Relaxed structures from a DFT study of interstitial Co in InSe (R3m)

They can include metastable forms and reference structures, such as a clean host or a free molecule. Learned potentials proposed many of the starting structures, and made any amorphous part.

A periodic cell (CoIn64Se64, charge +2, atomic moments summing to 2.7 μB), relaxed in r2SCAN+rVV10:
129
Lattice="-16.0767 0 0 -8.0384 -13.9229 0 -8.0384 -4.641 16.8348" pbc="T T T"
In -24.023 -13.869 0.002
In -20.096 -7.067 -0.002
In -12.057 -13.814 0.158
In -17.992 -3.53 0.162
In -6.121 -3.53 0.155
In -24.122 -13.924 2.806
In -20.094 -13.909 2.762
In -16.065 -13.923 2.799
In -22.095 -10.443 2.763
In -18.093 -10.442 2.762
In -14.064 -10.426 2.781
In -10.05 -10.428 2.783
In -16.065 -6.958 2.782
In -12.057 -6.957 2.78
In -8.046 -6.958 2.781
In -20.093 -6.946 2.802
In -14.059 -3.484 2.783
In -10.052 -3.484 2.779
In -12.056 -13.89 2.931
In -18.061 -3.489 2.934
In -6.048 -3.488 2.927
Se -20.094 -11.6 4.043
Se -16.081 -11.598 4.032
Se -8.032 -11.596 4.036
Se -18.085 -8.123 4.034
Se -6.026 -8.123 4.032
Se -14.061 -1.154 4.036
Se -10.049 -1.154 4.031
Se -12.058 -11.546 4.104
Se -14.065 -8.117 4.059
Se -10.047 -8.116 4.056
Se -16.03 -4.664 4.106
Se -8.079 -4.661 4.101
Se -4.018 -4.663 4.122
Se -12.055 -4.638 4.056
Se -6.05 -1.143 4.121
Se -1.987 -1.143 4.125
Se -24.106 -13.919 7.133
Se -20.088 -13.917 7.13
Se -16.071 -13.918 7.138
Se -12.054 -13.92 7.145
Se -14.085 -10.452 7.109
Se -10.018 -10.455 7.104
Se -22.093 -10.442 7.127
Se -18.08 -10.441 7.134
Se -20.087 -6.962 7.136
Se -16.092 -6.974 7.11
Se -12.051 -6.959 7.126
Se -8.006 -6.973 7.103
Se -18.081 -3.481 7.144
Se -14.061 -3.452 7.106
Se -10.041 -3.451 7.104
Se -6.021 -3.478 7.142
In -12.049 -9.309 8.324
In -14.085 -5.782 8.327
In -10.012 -5.783 8.321
In -28.127 -16.24 8.415
In -24.107 -16.235 8.405
In -20.087 -16.234 8.396
In -16.071 -16.235 8.405
In -26.113 -12.761 8.404
In -22.095 -12.758 8.403
In -18.081 -12.758 8.409
In -14.066 -12.757 8.411
In -24.101 -9.283 8.392
In -20.088 -9.282 8.407
In -16.073 -9.281 8.405
In -22.093 -5.802 8.404
In -18.081 -5.803 8.41
In -12.045 -9.441 11.103
In -14.198 -5.711 11.106
In -9.893 -5.712 11.101
In -28.124 -16.237 11.202
In -24.114 -16.224 11.195
In -20.085 -16.235 11.185
In -16.057 -16.222 11.197
In -26.108 -12.77 11.194
In -22.092 -12.755 11.192
In -18.08 -12.753 11.197
In -14.064 -12.771 11.201
In -24.102 -9.278 11.18
In -20.085 -9.28 11.196
In -16.068 -9.277 11.194
In -22.076 -5.795 11.195
In -18.094 -5.793 11.2
Se -12.047 -6.957 12.172
Se -24.101 -13.914 12.472
Se -20.088 -13.925 12.468
Se -16.073 -13.914 12.479
Se -12.046 -13.915 12.471
Se -22.103 -10.434 12.467
Se -18.072 -10.434 12.474
Se -14.053 -10.437 12.475
Se -10.037 -10.437 12.469
Se -20.086 -6.964 12.479
Se -16.067 -6.952 12.474
Se -8.027 -6.957 12.466
Se -18.074 -3.475 12.471
Se -14.059 -3.474 12.471
Se -10.037 -3.477 12.47
Se -6.022 -3.478 12.468
Co -12.053 -6.969 14.538
Se -28.136 -16.244 15.518
Se -24.104 -16.24 15.527
Se -16.092 -16.24 15.531
Se -26.117 -12.754 15.528
Se -22.104 -12.76 15.541
Se -18.091 -12.761 15.54
Se -14.078 -12.754 15.529
Se -20.098 -9.286 15.54
Se -22.11 -5.815 15.529
Se -18.084 -5.815 15.527
Se -20.097 -16.257 15.562
Se -24.13 -9.273 15.563
Se -16.064 -9.275 15.561
Se -12.056 -9.177 15.65
Se -13.975 -5.852 15.644
Se -10.136 -5.85 15.65
In -24.204 -18.511 16.83
In -26.133 -15.088 16.804
In -22.105 -15.065 16.826
In -18.089 -15.065 16.828
In -14.06 -15.087 16.804
In -24.102 -11.607 16.827
In -20.097 -11.601 16.825
In -16.092 -11.609 16.827
In -22.093 -8.13 16.828
In -18.1 -8.131 16.825
In -20.096 -4.632 16.803

A periodic cell (CoIn24Se24, charge +1, atomic moments summing to 1.9 μB), relaxed in r2SCAN+rVV10 with forces of up to 0.15 eV/Å left:
49
Lattice="-8.0384 2.3205 -8.4174 -2.0096 -8.1217 -8.4174 -10.048 1.1602 8.4174" pbc="T T T"
In -10.049 -5.801 -14.048
Se -10.034 -3.482 -12.797
Se -6.025 -5.775 -9.756
Se -12.058 -2.359 -9.777
Se -10.046 -5.803 -9.69
Se -8.008 -2.344 -9.748
In -16.096 -4.658 -8.477
In -10.044 -1.187 -8.521
In -12.058 -4.634 -8.441
In -8.017 -4.642 -8.443
In -14.064 -1.184 -5.754
In -16.07 -4.65 -5.678
In -8.023 -4.635 -5.658
In -4.005 -4.642 -5.658
In -10.015 -1.167 -5.739
In -6.022 -1.163 -5.672
In -12.064 -4.617 -5.622
Se -10.037 -5.795 -4.385
Se -6.012 -5.825 -4.404
Se -16.047 -2.319 -4.424
Se -8.036 -2.307 -4.4
Se -12.03 -2.2 -4.362
Se -13.949 1.095 -4.395
Se -10.109 1.113 -4.386
Se -6.018 1.154 -4.394
Se -14.065 -5.747 -4.321
Se -4.056 -2.345 -4.334
Co -12.175 -0.008 -2.718
Se -12.059 -4.663 -1.304
Se -8.051 -4.663 -1.346
Se -6.06 -1.155 -1.337
Se -2.013 -1.168 -1.336
Se -13.99 -1.12 -1.275
Se -10.114 -1.131 -1.275
Se -12.058 2.226 -1.29
Se -16.099 2.326 -1.324
In -6.027 -3.499 -0.114
In -4.029 0.013 -0.102
In -14.059 -3.503 -0.04
In -10.055 -3.507 -0.048
In -16.08 0.019 -0.048
In -8.033 -0.001 -0.014
In -0.023 -0.019 -0.017
In -12.048 -0.004 0.203
In -3.995 0.018 2.675
In -10.039 -3.488 2.752
In -8.029 -0.007 2.802
In -12.04 -0.005 2.967
Se -9.986 -1.206 4.104

A periodic cell (CoIn24Se24, charge +2, net moment 3 μB), relaxed in HSE06:
49
Lattice="-8.0384 2.3205 -8.4174 -2.0096 -8.1217 -8.4174 -10.048 1.1602 8.4174" pbc="T T T"
In -10.045 -5.813 -13.969
Se -10.046 -3.49 -12.724
Se -10.046 -5.814 -9.692
Se -6.024 -5.825 -9.696
Se -12.063 -2.325 -9.683
Se -8.042 -2.319 -9.695
In -12.063 -4.664 -8.457
In -16.068 -4.667 -8.447
In -8.033 -4.648 -8.449
In -14.066 -1.169 -8.407
In -19.949 -4.566 -8.324
In -10.053 -1.356 -8.319
In -16.161 -4.659 -5.654
In -11.965 -4.651 -5.663
In -3.975 -4.726 -5.656
In -7.989 -4.625 -5.661
In -18.132 -1.245 -5.656
In -6.07 -1.1 -5.652
In -14.069 -1.177 -5.633
In -12.104 2.333 -5.55
In -10.044 -1.221 -5.549
Se -14.055 -5.96 -4.532
Se -3.879 -2.256 -4.542
Se -9.993 -5.784 -4.364
Se -6 -5.76 -4.35
Se -16.093 -2.345 -4.392
Se -10.069 1.136 -4.377
Se -12.086 -2.38 -4.347
Se -7.975 -2.342 -4.346
Se -14.124 1.136 -4.345
Se -6.022 1.143 -4.303
Co -1.996 -1.166 -3.296
Se -14.183 -1.238 -1.384
Se -9.966 -1.221 -1.399
Se -12.058 2.409 -1.396
Se -12.055 -4.663 -1.281
Se -6.027 -1.179 -1.269
Se -16.087 2.317 -1.281
Se -8.038 -4.655 -1.237
Se -2.011 -1.176 -0.907
In -12.076 -0.019 -0.485
In -14.064 -3.503 -0.027
In -10.055 -3.476 -0.033
In -16.083 -0.001 -0.026
In -8.053 -0.015 -0.04
In -4.181 0.072 0.096
In -12.05 -0.011 2.249
In -7.989 0.067 2.753
Se -10.165 -1.096 3.88

A periodic cell (CoIn24Se24, charge +1, net moment 2 μB), relaxed in HSE06 with forces of up to 0.11 eV/Å left:
49
Lattice="-8.0384 2.3205 -8.4174 -2.0096 -8.1217 -8.4174 -10.048 1.1602 8.4174" pbc="T T T"
In -10.029 -5.802 -14.086
Se -10.035 -3.474 -12.849
Se -6.03 -5.841 -9.757
Se -8.075 -2.326 -9.75
Se -10.061 -5.807 -9.732
Se -12.121 -2.271 -9.661
In -12.08 -4.661 -8.469
In -8.029 -4.655 -8.513
In -16.057 -4.643 -8.487
In -10.028 -1.164 -8.422
In -14.054 -1.157 -8.202
In -6.014 -1.123 -5.777
In -8.031 -4.678 -5.739
In -3.994 -4.675 -5.744
In -16.069 -4.624 -5.689
In -12.044 -4.642 -5.676
In -10.049 -1.174 -5.606
In -12.058 2.307 -5.619
In -14.055 -1.16 -5.442
Se -14.063 -5.787 -4.411
Se -10.026 -5.799 -4.431
Se -6.005 -5.743 -4.405
Se -7.915 -2.38 -4.432
Se -4.131 -2.393 -4.412
Se -6.002 1.146 -4.435
Se -10.021 1.158 -4.387
Se -12.01 -2.367 -4.322
Se -16.111 -2.349 -4.349
Se -14.072 1.21 -4.325
Co -6.065 -3.344 -2.732
Se -12.032 -4.657 -1.319
Se -7.937 -4.569 -1.275
Se -14.072 -1.173 -1.342
Se -2 -1.17 -1.257
Se -10.094 -1.144 -1.292
Se -12.062 2.272 -1.29
Se -16.068 2.351 -1.339
Se -6.028 -1.227 -1.227
In -14.069 -3.502 -0.105
In -10.046 -3.462 -0.06
In -16.09 0.008 -0.133
In -12.032 -6.958 -0.031
In -12.117 -0.036 0.008
In -8.086 -0.003 -0.045
In -3.994 0.007 -0.01
In -10.028 -3.488 2.732
In -8.033 -0.004 2.748
In -12.073 -0.008 2.815
Se -10.039 -1.173 4.009

A periodic cell (CoIn24Se24, net moment 1 μB), relaxed in HSE06:
49
Lattice="-8.0384 2.3205 -8.4174 -2.0096 -8.1217 -8.4174 -10.048 1.1602 8.4174" pbc="T T T"
In -10.067 -5.81 -14.071
Se -10.06 -3.475 -12.85
Se -10.035 -5.795 -9.719
Se -6.013 -5.803 -9.675
Se -12.065 -2.337 -9.681
Se -8.032 -2.313 -9.667
In -12.041 -4.662 -8.437
In -16.082 -4.646 -8.444
In -8.033 -4.646 -8.438
In -10.059 -1.162 -8.433
In -12.035 -4.654 -5.66
In -16.066 -4.647 -5.671
In -8.021 -4.641 -5.663
In -14.073 -1.166 -5.667
In -10.046 -1.15 -5.657
In -4.018 -4.532 -5.614
In -5.931 -1.206 -5.616
Se -14.053 -5.822 -4.43
Se -10.027 -5.792 -4.386
Se -5.998 -5.803 -4.427
Se -16.079 -2.327 -4.409
Se -12.051 -2.328 -4.415
Se -8.016 -2.308 -4.436
Se -6.024 1.149 -4.433
Se -14.069 1.165 -4.424
Se -10.051 1.155 -4.38
Se -4.015 -2.317 -4.155
Se -14.076 -1.164 -1.527
Se -12.083 -4.644 -1.254
Se -8.049 -4.647 -1.295
Se -10.067 -1.152 -1.254
Se -6.045 -1.157 -1.27
Se -2.012 -1.171 -1.285
Se -12.054 2.306 -1.26
Se -16.092 2.301 -1.246
In -14.073 -3.38 -0.07
In -15.994 -0.058 -0.07
In -12.156 -0.049 -0.077
In -10.056 -3.486 -0.028
In -6.047 -3.489 -0.031
In -8.051 0.021 -0.026
In -4.018 -0.013 -0.026
In -0.022 -0.01 -0.01
Co -14.062 -1.157 1.366
In -10.05 -3.482 2.745
In -8.038 0.027 2.75
In -12.144 -0.055 2.803
In -4.006 -0.009 2.752
Se -10.05 -1.151 3.979

A periodic cell (CoIn24Se24, charge -1), relaxed in HSE06:
49
Lattice="-8.0384 2.3205 -8.4174 -2.0096 -8.1217 -8.4174 -10.048 1.1602 8.4174" pbc="T T T"
In -10.064 -5.813 -14.074
Se -10.056 -3.493 -12.836
Se -10.028 -5.782 -9.729
Se -12.052 -2.342 -9.658
Se -5.963 -5.743 -9.64
Se -7.955 -2.3 -9.619
In -16.079 -4.664 -8.473
In -12.067 -4.7 -8.458
In -10.008 -1.161 -8.454
In -8.018 -4.641 -8.44
Co -4.018 -2.318 -6.69
In -16.073 -4.679 -5.704
In -12.02 -4.662 -5.687
In -8.018 -4.643 -5.66
In -14.095 -1.177 -5.652
In -10.041 -1.148 -5.685
In -4.028 -4.551 -5.566
In -5.951 -1.21 -5.554
Se -16.116 -2.354 -4.451
Se -12.038 -2.335 -4.459
Se -14.068 1.188 -4.477
Se -14.036 -5.791 -4.429
Se -10.031 -5.799 -4.386
Se -6.014 -5.835 -4.409
Se -8.052 -2.316 -4.414
Se -10.051 1.146 -4.388
Se -6.031 1.163 -4.417
Se -4.009 -2.319 -4.112
Se -14.077 -1.152 -1.964
Se -8.046 -4.64 -1.287
Se -1.996 -1.161 -1.289
Se -12.135 -4.612 -1.207
Se -10.142 -1.132 -1.223
Se -6.044 -1.145 -1.246
Se -16.086 2.243 -1.197
Se -12.073 2.236 -1.236
In -14.067 -3.066 -0.088
In -15.724 -0.2 -0.077
In -12.429 -0.199 -0.088
In -8.099 0.026 -0.054
In -10.079 -3.475 -0.05
In -6.042 -3.487 -0.016
In -3.992 0.034 -0.049
In -10.077 -3.478 2.72
In -8.04 0.042 2.714
In -3.99 -0.01 2.722
In -12.126 -0.047 2.856
Se -10.013 -1.155 3.981
In -10.051 1.163 8.407

A periodic cell (CoIn24Se24, charge +3), relaxed in HSE06 with forces of up to 0.17 eV/Å left:
49
Lattice="-8.0384 2.3205 -8.4174 -2.0096 -8.1217 -8.4174 -10.048 1.1602 8.4174" pbc="T T T"
In -10.077 -5.824 -14.001
Se -10.059 -3.512 -12.756
Se -10.042 -5.8 -9.679
Se -6.005 -5.815 -9.699
Se -12.056 -2.338 -9.674
Se -8.035 -2.312 -9.701
In -8.017 -4.64 -8.457
In -12.061 -4.67 -8.44
In -19.983 -4.582 -8.38
In -16.05 -4.649 -8.423
In -10.046 -1.281 -8.379
In -14.056 -1.172 -8.413
In -8.017 -4.633 -5.657
In -16.126 -4.679 -5.617
In -12.007 -4.683 -5.627
In -3.982 -4.687 -5.648
In -18.125 -1.216 -5.623
In -14.077 -1.178 -5.624
In -10.042 -1.21 -5.581
In -6.049 -1.13 -5.644
Se -14.076 -5.942 -4.457
Se -3.911 -2.28 -4.475
Se -10.007 -5.804 -4.359
Se -6.011 -5.776 -4.383
Se -16.089 -2.35 -4.386
Se -12.077 -2.369 -4.376
Se -7.997 -2.342 -4.362
Se -14.104 1.139 -4.363
Se -10.084 1.123 -4.383
Se -6.054 1.142 -4.344
Se -14.148 -1.207 -1.374
Se -9.966 -1.214 -1.363
Se -12.058 2.399 -1.371
Se -12.042 -4.641 -1.279
Se -6.039 -1.179 -1.255
Se -16.052 2.327 -1.266
Se -8.032 -4.645 -1.23
Se -2.006 -1.164 -1.056
In -12.061 -0.011 -0.426
In -14.053 -3.485 -0.039
In -10.044 -3.475 -0.011
In -16.077 0.004 -0.033
In -8.049 0.004 -0.021
In -4.123 0.046 0.037
In -12.054 -0.011 2.338
In -8.03 0.031 2.789
In -4.054 0.002 2.833
Se -10.164 -1.133 3.952
Co -12.073 -0.026 5.002

A periodic cell (CoIn24Se24, charge +3, net moment 2 μB), relaxed in HSE06:
49
Lattice="-8.0384 2.3205 -8.4174 -2.0096 -8.1217 -8.4174 -10.048 1.1602 8.4174" pbc="T T T"
In -10.046 -5.816 -13.965
Se -10.05 -3.494 -12.726
Se -10.035 -5.808 -9.695
Se -6.028 -5.821 -9.69
Se -12.059 -2.324 -9.675
Se -8.043 -2.318 -9.69
In -16.068 -4.666 -8.454
In -12.057 -4.667 -8.463
In -8.03 -4.642 -8.446
In -14.064 -1.167 -8.416
In -19.945 -4.561 -8.332
In -10.05 -1.345 -8.321
In -11.974 -4.66 -5.66
In -3.974 -4.723 -5.653
In -18.138 -1.243 -5.652
In -16.16 -4.665 -5.649
In -7.991 -4.63 -5.645
In -14.072 -1.183 -5.627
In -6.071 -1.104 -5.649
In -10.049 -1.22 -5.54
In -12.104 2.331 -5.542
Se -14.06 -5.959 -4.53
Se -3.885 -2.259 -4.546
Se -10 -5.787 -4.363
Se -12.092 -2.386 -4.351
Se -16.098 -2.348 -4.399
Se -14.13 1.13 -4.355
Se -10.071 1.135 -4.375
Se -5.996 -5.765 -4.349
Se -7.98 -2.342 -4.346
Se -6.024 1.138 -4.305
Co -2.005 -1.175 -3.296
Se -14.176 -1.234 -1.386
Se -9.965 -1.219 -1.4
Se -12.055 2.414 -1.397
Se -12.051 -4.657 -1.285
Se -6.023 -1.172 -1.257
Se -16.083 2.318 -1.285
Se -8.032 -4.653 -1.239
Se -2.005 -1.173 -0.905
In -12.071 -0.013 -0.492
In -14.061 -3.501 -0.036
In -10.052 -3.476 -0.039
In -16.079 0.002 -0.034
In -8.057 -0.007 -0.046
In -4.167 0.074 0.093
In -12.048 -0.011 2.251
In -8.001 0.064 2.758
Se -10.164 -1.104 3.884

A periodic cell (CoIn24Se24, charge +3, net moment 2 μB), relaxed in HSE06:
49
Lattice="-8.0384 2.3205 -8.4174 -2.0096 -8.1217 -8.4174 -10.048 1.1602 8.4174" pbc="T T T"
In -10.031 -5.805 -14.09
Se -10.056 -3.478 -12.86
Se -6.042 -5.85 -9.769
Se -10.069 -5.808 -9.757
Se -8.079 -2.317 -9.766
Se -12.178 -2.239 -9.598
In -16.049 -4.662 -8.473
In -12.084 -4.685 -8.473
In -8.042 -4.651 -8.548
In -10.014 -1.13 -8.456
In -14.079 -1.152 -8.034
In -8.063 -4.676 -5.766
In -3.981 -4.681 -5.784
In -6.023 -1.117 -5.791
In -16.073 -4.637 -5.664
In -12.063 -4.639 -5.663
In -10.068 -1.158 -5.62
In -12.057 2.285 -5.623
In -14.076 -1.162 -5.268
Se -14.069 -5.803 -4.4
Se -10.034 -5.797 -4.442
Se -6.014 -5.708 -4.438
Se -7.923 -2.382 -4.445
Se -4.124 -2.394 -4.449
Se -6.019 1.129 -4.437
Se -10.024 1.159 -4.387
Se -16.161 -2.374 -4.306
Se -11.977 -2.379 -4.295
Se -14.073 1.255 -4.289
Co -5.978 -3.445 -2.774
Se -14.071 -1.17 -1.353
Se -12.009 -4.649 -1.339
Se -1.985 -1.15 -1.286
Se -10.077 -1.148 -1.308
Se -12.063 2.291 -1.311
Se -16.053 2.364 -1.342
Se -7.889 -4.556 -1.217
Se -6.023 -1.289 -1.186
In -14.064 -3.508 -0.15
In -16.089 0.014 -0.157
In -12.018 -6.945 -0.052
In -10.05 -3.448 -0.063
In -8.09 0.006 -0.057
In -12.106 -0.025 -0.042
In -3.972 0.006 -0.031
In -10.04 -3.486 2.746
In -12.033 0.012 2.779
In -8.036 -0.005 2.755
Se -10.045 -1.171 4.009

A periodic cell (CoIn24Se24, charge -1, net moment 2 μB), relaxed in HSE06:
49
Lattice="-8.0384 2.3205 -8.4174 -2.0096 -8.1217 -8.4174 -10.048 1.1602 8.4174" pbc="T T T"
In -10.039 -5.8 -14.043
Se -10.043 -3.479 -12.798
Se -10.031 -5.788 -9.69
Se -6.006 -5.786 -9.663
Se -12.039 -2.318 -9.661
Se -8.004 -2.318 -9.664
In -16.078 -4.664 -8.452
In -12.064 -4.667 -8.44
In -8.015 -4.632 -8.415
In -10.003 -1.158 -8.417
In -8.04 2.315 -8.401
In -16.08 -4.672 -5.679
In -12.05 -4.657 -5.663
In -14.08 -1.167 -5.656
In -6.038 -1.182 -5.655
In -8.035 -4.649 -5.631
In -4.019 -4.597 -5.635
In -10.011 -1.172 -5.643
Se -14.061 -5.804 -4.416
Se -10.054 -5.811 -4.38
Se -6.019 -5.807 -4.379
Se -16.087 -2.344 -4.433
Se -12.048 -2.326 -4.433
Se -10.043 1.15 -4.383
Se -14.071 1.174 -4.439
Se -6.015 1.161 -4.389
Se -8.045 -2.352 -4.349
Se -4.027 -2.299 -4.266
Se -14.06 -1.173 -1.835
Se -8.049 -4.638 -1.262
Se -2.002 -1.163 -1.263
Se -10.093 -1.145 -1.264
Se -12.059 2.3 -1.278
Se -12.091 -4.643 -1.236
Se -6.039 -1.144 -1.241
Se -16.09 2.294 -1.24
In -14.067 -3.244 -0.121
In -15.865 -0.113 -0.121
In -12.284 -0.1 -0.133
In -10.078 -3.466 -0.023
In -6.032 -3.482 -0.017
In -8.09 0.015 -0.02
In -4.001 0.017 -0.01
Co -14.069 -1.159 1.446
In -10.065 -3.483 2.754
In -12.068 -0.035 2.763
In -8.065 0.01 2.756
In -4.001 0.01 2.766
Se -10.03 -1.183 4.038

A periodic cell (CoIn24Se24, charge +2, net moment 3 μB), relaxed in DD-RSH-CAM with forces of up to 0.17 eV/Å left:
49
Lattice="-8.0384 2.3205 -8.4174 -2.0096 -8.1217 -8.4174 -10.048 1.1602 8.4174" pbc="T T T"
In -10.029 -5.803 -13.935
Se -10.046 -3.472 -12.708
Se -10.043 -5.813 -9.708
Se -6.028 -5.836 -9.707
Se -12.057 -2.312 -9.694
Se -8.054 -2.316 -9.706
In -16.074 -4.667 -8.465
In -12.06 -4.656 -8.475
In -8.032 -4.647 -8.462
In -14.065 -1.168 -8.416
In -19.929 -4.553 -8.302
In -10.054 -1.379 -8.297
In -16.162 -4.656 -5.657
In -3.977 -4.733 -5.658
In -11.96 -4.644 -5.666
In -7.987 -4.624 -5.653
In -18.132 -1.251 -5.658
In -6.078 -1.099 -5.654
In -14.07 -1.178 -5.623
In -10.044 -1.237 -5.517
In -12.117 2.34 -5.519
Se -14.053 -5.951 -4.56
Se -3.888 -2.26 -4.573
Se -9.995 -5.783 -4.362
Se -16.097 -2.347 -4.39
Se -10.067 1.137 -4.375
Se -5.997 -5.748 -4.335
Se -12.096 -2.388 -4.329
Se -7.964 -2.347 -4.328
Se -14.137 1.131 -4.329
Se -6.005 1.135 -4.289
Co -1.997 -1.169 -3.245
Se -14.194 -1.244 -1.396
Se -9.961 -1.225 -1.415
Se -12.057 2.416 -1.41
Se -12.056 -4.675 -1.296
Se -8.034 -4.653 -1.252
Se -6.013 -1.18 -1.28
Se -16.099 2.323 -1.297
Se -2.011 -1.176 -0.811
In -12.078 -0.021 -0.517
In -10.056 -3.482 -0.051
In -8.047 -0.016 -0.059
In -14.064 -3.513 -0.045
In -16.092 0.005 -0.042
In -4.2 0.083 0.118
In -12.048 -0.01 2.228
In -7.981 0.07 2.751
Se -10.155 -1.101 3.853

A periodic cell (CoIn24Se24, charge +1, net moment 2 μB), relaxed in DD-RSH-CAM:
49
Lattice="-8.0384 2.3205 -8.4174 -2.0096 -8.1217 -8.4174 -10.048 1.1602 8.4174" pbc="T T T"
In -10.027 -5.806 -14.076
Se -10.054 -3.477 -12.837
Se -6.035 -5.844 -9.751
Se -10.074 -5.816 -9.749
Se -8.074 -2.321 -9.747
Se -12.116 -2.281 -9.642
In -16.061 -4.653 -8.476
In -12.071 -4.665 -8.464
In -8.047 -4.66 -8.526
In -10.031 -1.155 -8.434
In -14.061 -1.162 -8.199
In -6.015 -1.129 -5.772
In -8.035 -4.675 -5.74
In -3.993 -4.668 -5.745
In -16.071 -4.639 -5.667
In -12.05 -4.649 -5.659
In -10.056 -1.158 -5.618
In -12.05 2.299 -5.624
In -14.059 -1.168 -5.428
Se -7.952 -2.362 -4.459
Se -14.065 -5.804 -4.396
Se -10.02 -5.79 -4.418
Se -6.006 -5.76 -4.43
Se -4.089 -2.368 -4.442
Se -6.008 1.129 -4.421
Se -10.022 1.16 -4.379
Se -16.123 -2.353 -4.345
Se -11.997 -2.365 -4.324
Se -14.068 1.213 -4.332
Co -6.061 -3.351 -2.751
Se -12.018 -4.66 -1.329
Se -14.065 -1.173 -1.335
Se -10.073 -1.152 -1.298
Se -2.001 -1.171 -1.283
Se -12.057 2.298 -1.3
Se -16.071 2.363 -1.342
Se -7.955 -4.59 -1.249
Se -6.027 -1.214 -1.198
In -14.059 -3.511 -0.117
In -10.049 -3.464 -0.051
In -16.087 0.018 -0.14
In -12.042 -6.959 -0.04
In -12.095 -0.019 -0.02
In -8.084 0.005 -0.038
In -3.981 0.002 -0.015
In -10.045 -3.483 2.753
In -12.051 -0.002 2.794
In -8.04 0.003 2.766
Se -10.044 -1.168 4.027

A periodic cell (CoIn24Se24, charge -1), relaxed in DD-RSH-CAM with forces of up to 0.20 eV/Å left:
49
Lattice="-8.0384 2.3205 -8.4174 -2.0096 -8.1217 -8.4174 -10.048 1.1602 8.4174" pbc="T T T"
In -9.982 -5.822 -13.97
Se -10.039 -3.443 -12.784
Se -8.052 -2.341 -9.77
Se -10.022 -5.801 -9.728
Se -12.022 -2.311 -9.664
Se -6.007 -5.787 -9.643
In -12.043 -4.673 -8.482
In -16.124 -4.689 -8.406
In -8.037 -4.605 -8.433
In -14.053 -1.17 -8.436
In -9.962 -1.17 -8.399
In -7.988 2.26 -8.352
Co -4.265 -2.25 -6.894
In -11.99 -4.679 -5.707
In -6.449 -0.854 -5.672
In -16.135 -4.665 -5.601
In -8.041 -4.592 -5.617
In -3.969 -4.6 -5.623
In -14.038 -1.17 -5.647
In -9.954 -1.228 -5.607
In -12.018 2.289 -5.64
Se -14.033 -5.829 -4.482
Se -12.036 -2.377 -4.461
Se -10.027 -5.841 -4.384
Se -5.988 -5.8 -4.449
Se -16.051 -2.304 -4.404
Se -4.193 -2.213 -4.388
Se -10.027 1.122 -4.369
Se -14.057 1.162 -4.411
Se -8.147 -2.442 -4.152
Se -5.996 1.391 -4.094
Se -13.835 -1.263 -1.927
Se -8.019 -4.687 -1.253
Se -6.006 -1.161 -1.267
Se -16.082 2.289 -1.3
Se -12.087 2.313 -1.259
Se -12.075 -4.687 -1.2
Se -10.045 -1.162 -1.244
Se -1.968 -1.168 -1.234
In -15.875 -0.179 -0.289
In -14.072 -3.242 -0.167
In -12.253 -0.101 -0.18
In -10.044 -3.503 -0.043
In -8.035 0.012 -0.04
In -3.987 -0.007 -0.01
In -10.033 -3.508 2.749
In -8.022 0.005 2.744
In -12.127 -0.049 2.762
Se -10.064 -1.165 3.962

A periodic cell (CoIn24Se24, charge -1, net moment 2 μB), relaxed in DD-RSH-CAM with forces of up to 0.15 eV/Å left:
49
Lattice="-8.0384 2.3205 -8.4174 -2.0096 -8.1217 -8.4174 -10.048 1.1602 8.4174" pbc="T T T"
In -9.999 -5.779 -13.964
Se -10.059 -3.396 -12.774
Se -8.052 -2.362 -9.765
Se -10.01 -5.812 -9.697
Se -12.018 -2.328 -9.7
Se -5.991 -5.817 -9.649
In -12.029 -4.656 -8.462
In -14.03 -1.183 -8.46
In -16.092 -4.7 -8.401
In -8.006 -4.624 -8.425
In -9.968 -1.195 -8.389
In -7.974 2.238 -8.336
In -6.716 -0.743 -5.887
In -12.019 -4.642 -5.68
In -14.042 -1.158 -5.672
In -12.024 2.295 -5.651
In -16.129 -4.665 -5.6
In -8.034 -4.604 -5.619
In -4.006 -4.529 -5.562
In -9.98 -1.217 -5.602
Se -14.036 -5.807 -4.442
Se -10.042 -5.834 -4.405
Se -5.995 -5.81 -4.436
Se -16.046 -2.293 -4.418
Se -12.071 -2.346 -4.416
Se -4.259 -2.156 -4.421
Se -10.036 1.141 -4.374
Se -14.058 1.163 -4.413
Se -8.132 -2.448 -4.192
Se -5.999 1.357 -4.155
Se -13.869 -1.294 -1.746
Se -10.007 -1.186 -1.275
Se -6.003 -1.172 -1.281
Se -16.064 2.33 -1.33
Se -12.027 -4.72 -1.247
Se -8.013 -4.692 -1.246
Se -1.948 -1.19 -1.224
Se -12.054 2.293 -1.247
In -15.932 -0.1 -0.279
In -14.003 -3.404 -0.134
In -12.13 -0.095 -0.127
In -10.034 -3.512 -0.036
In -8.018 -0.011 -0.031
In -3.982 -0.037 -0.019
Co -14.199 -1.134 1.378
In -10.047 -3.487 2.759
In -12.138 -0.04 2.843
In -8.041 -0.007 2.756
Se -10.06 -1.164 4.007
